Calculated properties

According to GGA-PBE, CaO2 (Pa-3) (no spin) has a volume per atom of 14 Å3/atom.
At the r2SCAN+rVV10 level, La6Te2SI6 (P-31m) shows a volume per atom of 37 Å3/atom.
According to GGA-PBE, Lu3S3I2Br (Pmmn) has a volume per atom of 36 Å3/atom.
According to GGA-PBE, silica (Pm) has a volume per atom of 13 Å3/atom. Measurements on SiO2 (P3221) find a volume of 12.54 Å³/atom (diffraction).
At the r²SCAN level, Nb2SrBaO6 (Fm-3m) shows a volume per atom of 13 Å3/atom.
According to r²SCAN, SrSi2 (Cmmm) has a volume per atom of 23 Å3/atom. Experiment gives SrSi2 (P4332) a volume of 23.26 Å³/atom (diffraction).
At the r2SCAN+U level, KCrO(SO4) (C2/c) shows a volume per atom of 13 Å3/atom.
At the r²SCAN level, Mg3Au (P63cm) shows a volume per atom of 20 Å3/atom. In experiments on Mg3Au (P-3c1), the volume is 19.73 Å³/atom (diffraction).
According to r²SCAN, MgCs6Si8 (Pa-3) has a volume per atom of 41 Å3/atom.
According to r²SCAN, MnBi2Ba2O6 (Imm2) has a volume per atom of 17 Å3/atom.
At the r²SCAN level, Mn2Rh4Se3S5 (R3m) shows a volume per atom of 19 Å3/atom.
At the r²SCAN level, Sn2Ni2Ac (P2_1/m) (no spin) shows a volume per atom of 21 Å3/atom.
At the optB86b-vdW level, IrTe2Br (Cmcm) shows a volume per atom of 28 Å3/atom.
At the r2SCAN+U+rVV10 level, Co2CsCl5 (Cmmm) shows a volume per atom of 23 Å3/atom.
At the r²SCAN level, CsYCdTe3 (R3m) shows a volume per atom of 38 Å3/atom.
At the HSE level, YLuNa2O4 (C2/c) shows a volume per atom of 13 Å3/atom.
At the r2SCAN+rVV10 level, cesium tetrafluoroargentate(III) (I4/mcm) shows a volume per atom of 19 Å3/atom.
At the r²SCAN level, UPS (Pmma) shows a volume per atom of 20 Å3/atom. In the lab, UPS (P4/nmm) shows a volume of 19.34 Å³/atom (diffraction).
At the GGA-PBE level, CsCu3Se2 (P-3m1) shows a volume per atom of 31 Å3/atom.
At the HSE level, BYF (C2/m) shows a volume per atom of 14 Å3/atom.
According to r²SCAN, CuLi2KO2 (I4mm) has a volume per atom of 13 Å3/atom.
At the r²SCAN level, Ba4Ni3Ge20 (Pm-3n) shows a volume per atom of 22 Å3/atom.
According to r²SCAN, NiMg2KH8 (P-3m1) has a volume per atom of 11 Å3/atom.
At the r²SCAN level, cesium silver antimony chloride double perovskite (Fm-3m) shows a volume per atom of 31 Å3/atom. When it is measured, the volume is 30.32 Å³/atom (213 K, diffraction).
At the rev-vdW-DF2 level, Lu2H2TeSe (Pmc2_1) shows a volume per atom of 17 Å3/atom.
According to r2SCAN+U, Li3MnFe2F12 (P21212) has a volume per atom of 11 Å3/atom.
According to GGA-PBE, Co2ErB2 (I4/mmm) has a volume per atom of 12 Å3/atom.
According to r²SCAN, TcTl3O5 (Pmma) has a volume per atom of 19 Å3/atom.
According to GGA-PBE, MgLu2O4 (Fd-3m) has a volume per atom of 14 Å3/atom.
At the GGA-PBE level, Ta3Hf2FeO13 (Cm) shows a volume per atom of 14 Å3/atom.
At the r2SCAN+rVV10 level, Tc2Sr3O7 (I4/mmm) shows a volume per atom of 13 Å3/atom.
According to r2SCAN+rVV10, tin (P6/mmm) has a volume per atom of 27 Å3/atom. Experimentally, Sn (I41/amd) has a volume of 27.06 Å³/atom (298 K, diffraction).